Simulation summary

DFT-PBEsol gives Cs4Na2Li2Te3Se (space group Fmm2) a bulk modulus of 17 GPa.

M06 predicts that ZrGe2N4 (space group I-42d) has a calculated band gap of 4.70 eV.

DFT-HSE06 gives rhombohedral HNiOCl(010) (space group R3m) (6.5 Å film) (remark: doubtful: the result may have an error that comes from the set-up or the analysis) a largest spin moment on one atom of 1.709 μB.

DFT-PBEsol predicts that a neutral missing nickel atom (v_Ni) (14-fold site) in tetragonal SrNi6P2 (space group P4/mmm) (36-atom cell) (remark: doubtful) has a net spin moment of the cell of 0.000 μB.

HISS predicts that trigonal TiSn3S6Te2 (space group P3m1) has a density of states within about 0.4 eV of the Fermi level of 0.126 states/eV per atom.

DFT-HSE06 gives the (001) surface of LiO (space group Pnma) (9.2 Å film) a calculated smallest direct gap of 4.028 eV. As measured, bulk LiO (P63/mmc) has an optical gap of 3.0 eV (powder, 295 K, UV/Vis diffuse reflectance).

DFT-PBEsol predicts that substitutional manganese on the bismuth site (Mn_Bi) in hexagonal Bi2Ge3O9 (space group P63/m) (1 in 4) has a substitution energy of 0.57 eV.

DFT-HSE06 gives the (010) surface of Nb2WRuO8 (space group Cmmm) (10.3 Å film) a density of states within about 0.2 eV of the Fermi level of 0.321 states/eV per atom.

DFT-HSE06 predicts that P substituting for Se (next to 1 Cu) in CsLa2CuSe4 (space group Cmcm) (1 in 16) has a substitution energy of 2.91 eV.

DFT-r2SCAN predicts that orthorhombic SrAu3Sn3(010) (space group Pmmn) (11.2 Å film) has a surface energy of 0.72 J/m2.

MS0 gives substitutional palladium on the tantalum site (Pd_Ta) in orthorhombic tantala (space group Cmmm) (25% Pd) a calculated widest gap near the Fermi level of 0.822 eV and a calculated gap between filled and empty levels of 0.192 eV. As measured, undoped Ta2O5 (orthorhombic) has a band gap of 4.1 eV.

DFT-r2SCAN gives a (101)-cut slab of Hf5AlPb2 (about 7 Å thick, with Sn for the outermost Pb) a density of states within about 0.2 eV of the Fermi level of 0.772 states/eV per atom.